{"formula": "BaSnHf₂O₆", "sg": "Pmm2", "xc": "DFT-LDA", "cell volume per atom [A^3/atom]": 14}
{"formula": "AuAgTe4", "sg": "P2/c", "case": "+0.75% uniaxial strain along [010]", "experiment": "unstrained AuAgTe4 (P2/c): volume = 27.81 Å³/atom (diffraction)", "xc": "DFT (PBEsol)", "cell volume per atom [A^3/atom]": 27}
{"formula": "Na₃Cl₂Br", "sg": "P6̄m2", "xc": "DFT (PBEsol)", "cell volume per atom [A^3/atom]": 24}
{"formula": "MnPt₂Ni₉", "sg": "P4/mmm", "xc": "PET-OMat-S (machine-learned potential)", "cell volume per atom [A^3/atom]": 12}
{"formula": "Li2Y", "sg": "Fd-3m", "xc": "MACE-MPA-0 (machine-learned potential)", "cell volume per atom [A^3/atom]": 23}
{"formula": "B₂AlP₂As", "sg": "P3m1", "case": "[0001] axis strained uniaxially by -1.2%", "xc": "PET-MAD-S 1.6 (machine-learned potential)", "cell volume per atom [A^3/atom]": 15}
{"formula": "Ni6AlGe", "sg": "P4/mmm", "xc": "DFT (PBE)", "cell volume per atom [A^3/atom]": 11}
{"formula": "Sr₂NbInO₆", "sg": "Fm3̄m", "experiment": "Sr2NbInO6 (P21/c): volume = 13.35 Å³/atom (diffraction)", "xc": "DFT (PBE)", "cell volume per atom [A^3/atom]": 14}